Calculated properties

PBE predicts that BaSrTi2O6 in R3m, no. 160 has a volume of 13 Å³/atom.
PBE+D3 gives Cs2FCl in R-3m, no. 166 ((0001)-plane biaxial strain: -1.2%) a volume of 36 Å³/atom.
LDA gives rock-salt ScN a volume of 11 Å³/atom. In experiments on ScN (Fm-3m), the volume is 10.94 Å³/atom (diffraction).
r²SCAN+D3(BJ) gives WMo3Te8 in Pm, no. 6 a volume of 26 Å³/atom.
PET-MAD-S 1.6 (machine-learned potential) gives Ga7Te10 in R32 a volume of 32 Å³/atom. Measurements on it find a volume of 31.10 Å³/atom (diffraction).
PET-MAD-S 1.6 (machine-learned potential) predicts that CdHg2SeTe2 in P3m1, no. 156 has a volume of 33 Å³/atom.
PBE+U gives Ca3Co3B4O12 in R3, no. 146 a volume of 12 Å³/atom.
PET-OMat-S (machine-learned potential) predicts that WMo2Si6 in C222, no. 21 ((010)-plane biaxial strain: +0.5%) has a volume of 14 Å³/atom.
PBE gives BaSnO2S in P4/mmm, no. 123 a volume of 18 Å³/atom.
PBE predicts that tetragonal NbRu (+2.4% uniaxial deformation along [110]) has a volume of 16 Å³/atom. As measured, unstrained NbRu (P4/mmm) has a volume of 15.21 Å³/atom (diffraction).
LDA predicts that InGaTe2 in I4/mcm, no. 140 (at 4 GPa, starting from the P4/ncc structure) has a volume of 25 Å³/atom.
SevenNet-0+D3(BJ) (machine-learned potential) gives B2NP in Cm, no. 8 (-2.4% uniaxial deformation along [001]) a volume of 9 Å³/atom.